Calculated properties

* Pb₂CdTe₃ [C2]: AM05 (remark: doubtful: it includes the strain energy of another functional's geometry) ΔHf -0.33 eV atom⁻¹
* potassium niobium oxide [C2/m]: GGA-PBEsol ΔHf -2.51 eV atom⁻¹; vs expt.: KNbO3 (orthorhombic perovskite, Amm2): formation enthalpy = -1336 kJ/mol (powder, 298 K, oxide melt solution calorimetry with thermochemical cycle)
* B2 MnPd [Pm-3m]: PET-OMat-S (machine-learned potential) ΔHf -0.21 eV atom⁻¹
* SiZrTa₂O₈ [P4̄m2]: MACE-MPA-0 (machine-learned potential) ΔHf -2.67 eV atom⁻¹
* Ti2NbVSi4 [Pmm2]: PET-OMat-S (machine-learned potential) ΔHf -0.40 eV atom⁻¹
* Cd2Hg2S3Se [Pmm2]: DFT-LDA ΔHf -0.43 eV atom⁻¹
* Hf3VSSe7, sheet: GGA-PBEsol ΔHf -1.14 eV atom⁻¹
* KAg2PS4 [I-42m]: MACE-MPA-0 (machine-learned potential) ΔHf -0.49 eV atom⁻¹
* ordered PbS₀.₂₅Te₀.₇₅ [Pm]: optB88-vdW ΔHf -0.55 eV atom⁻¹
* ScBi₂CuSe₅ [P3m1]: rVV10 (remark: doubtful: it includes the strain energy of another functional's geometry) ΔHf -0.61 eV atom⁻¹
* ReNbS₂Se₂ [Cm]: PET-MAD-S 1.6 (machine-learned potential) (remark: doubtful: it includes the strain energy of another functional's geometry) ΔHf -0.81 eV atom⁻¹
* Zr₂HfN₃ [P3̄m1]: WC (remark: doubtful: it includes the strain energy of another functional's geometry) ΔHf -1.91 eV atom⁻¹
* Cd₂MgSe₃ [P3m1], ordered, space group P3m1, 17% unlike pairs: SevenNet-l3i5 (machine-learned potential) ΔHf -0.83 eV atom⁻¹
* W2Mo2SSe7 [P3m1]: MACE-MPA-0 (machine-learned potential) (remark: doubtful: it includes the strain energy of another functional's geometry) ΔHf -0.61 eV atom⁻¹
* epsilon-tantalum mononitride [P6̄2m]: DFT-LDA ΔHf -1.54 eV atom⁻¹; vs expt.: TaN (hexagonal): formation enthalpy = -251 kJ/mol (298 K)
* AlGaLu₂O₆ [Cm]: GGA-PBE ΔHf -2.79 eV atom⁻¹
* W₃Ti₅C₄ [R3m]: GGA-PBEsol ΔHf -0.44 eV atom⁻¹
* AgC12 [P6/mmm]: PET-OMat-S (machine-learned potential) (remark: doubtful: it includes the strain energy of another functional's geometry) ΔHf 0.08 eV atom⁻¹
* ordered Ge₀.₅Si₀.₅C [P3̄m1]: PET-OMAD-S (machine-learned potential) (remark: doubtful: it includes the strain energy of another functional's geometry) ΔHf 0.51 eV atom⁻¹
* NaCl-type tin arsenide: GGA-PBEsol ΔHf -0.10 eV atom⁻¹
* ordered AlP₀.₇₅As₀.₂₅ [Amm2]: GGA-PBE ΔHf -0.59 eV atom⁻¹
* CuCoGe₂ [Pmn2₁]: r²SCAN (remark: doubtful: it includes the strain energy of another functional's geometry) ΔHf 0.05 eV atom⁻¹
* LiAgFeNi3O8 [R3m]: GGA-PBEsol ΔHf -1.03 eV atom⁻¹
* Ta₄O₅S₅ [P1̄]: MACE-MPA-0 (machine-learned potential) (remark: doubtful: it relaxed to a cell whose proportions differ from the given one's by over 8%) ΔHf -1.66 eV atom⁻¹